Computed values

NbHfCN (P4/mmm) by r2SCAN -> DOS near EF (about ±0.2 eV) 0.352 states/eV per atom, average vF 8.002 10⁵ m/s, arithmetic mean of the Voigt and Reuss shear moduli 188.0 GPa, E_Hill 464.2 GPa, elastic stiffness coefficient c11 558.0 GPa, elastic stiffness coefficient c12 214.2 GPa
Nowotny–Juza LiZnP by PET-OMat-S+D3(BJ) (machine-learned potential) -> volume 15.0 Å^3/atom; vs measured: volume = 16.08 Å³/atom (diffraction)
rock-salt ZrN (Fm-3m) by optB88-vdW -> volume 12.1 Å^3/atom; vs measured: volume = 11.99 Å³/atom (diffraction)
ordered ZnS0.5Te0.5 (R3m), ε_[0001] = -1.5%, uniaxial by PBE+U -> volume 24.2 Å^3/atom
TiW2CN2 (P-6m2) by r2SCAN -> ρab (phonon-limited, 300 K) 19.47 μΩ·cm, c-axis electron-phonon resistivity at 300 K 89.54 μΩ·cm, total EPC strength λ 0.163, mean free path le of conduction electrons at 300 K 11.65 nm
Ta3HfC4 (P4/mmm), on the lattice of Ta3TiC4 by PBEsol -> average nearest-neighbour interatomic distance 2.196 Å, avg. NN distance at the Hf site (6 neighbors) 2.215 Å
B2 TiOs (Pm-3m) by PET-MAD-S 1.6 (machine-learned potential) -> volume 14.7 Å^3/atom; vs measured: volume = 14.61 Å³/atom (diffraction)
CsCl-type CsBr by LAK -> computed minimum vertical band gap 5.266 eV; vs measured: band gap = 7.3 eV (CsCl type, mostly low-temperature values)